| Formula | Space group | System | observed | Functional | Remark | Result |
|---|---|---|---|---|---|---|
| ordered Zr0.5Ti0.5Ge | Pmma | - | - | PET-OMat-S (machine-learned potential) | without LO-TO splitting | top optical phonon 277 cm⁻¹ |
| Sn4S2TeSe | Pm | (001) plane strained biaxially by -2.4% | - | HSE06@PBE | - | calculated band gap 0.44 eV |
| indium(III) phosphide | - | 2D form | - | PBEsol | - | mean in-plane Young's modulus of the sheet 19.82 N/m |
| germanium monoselenide | - | 2D form, both in-plane lattice constants changed by -1.5% | - | PBE | - | lowest optical phonon at the zone centre (negative if imaginary) 72.05 cm⁻¹ |
| NbTiSi4 | Pmma | (001) plane strained biaxially by -1.5% | - | LDA | - | density of states within about 0.4 eV of the Fermi level 0.361 states/eV per atom |
| TaNbGaO6 | P42nm | at 7.5 GPa | - | PBE | - | density of states within about 0.4 eV of the Fermi level 0.269 states/eV per atom |
| Ge3Si7 | Imm2 | at 6 GPa | Si0.7Ge0.3 (alloy, amorphous): optical gap 1.5 eV (film, hydrogenated (a-SiGe:H), Tauc plot) | PBEsol0 | - | calculated band gap 1.48 eV |
| ordered Ga0.5Al0.5N | P3m1 | (0001) plane strained biaxially by -0.5% | - | BLYP | - | calculated smallest direct gap 2.628 eV |
| t-tellurium | - | - | - | PBE+D3(BJ) | doubtful | mean distance to the nearest neighbour 2.915 Å; shortest distance from Te to its first shell of neighbours 2.915 Å; longest distance from Te to its first shell of neighbours 2.915 Å |
| Al5BN6 | P3m1 | - | - | PBEsol | - | mean electron mass 0.35 electron masses |
| Hf2PbSiO8 | Pm | - | - | r2SCAN | - | density 8.589 g/cm³; mean distance to the nearest neighbour 1.956 Å; lattice constant a 4.682 Å; lattice constant b 3.145 Å; lattice constant c 9.457 Å; β of the conventional cell 91.24 ° |
| WTaZrN3 | P3m1 | at 20 GPa | - | PBEsol | - | density of states within about 0.2 eV of the Fermi level 0.400 states/eV per atom |
| Mo5WC6 | Amm2 | - | - | TPSS | - | volume 10.4 Å³ per atom |
| AlNi2Ge | Fm-3m | - | - | PBE | - | lowest optical phonon at the zone centre (negative if imaginary) 126.1 cm⁻¹ |
| marcasite iron(II) disulfide | Pnnm | (001) plane strained biaxially by -2% | - | PBE | - | mean electron mass 1.48 electron masses |
| TlAgSe | Pnma | - | volume 25.11 Å³/atom (diffraction) | r2SCAN | - | volume 24.8 Å³ per atom |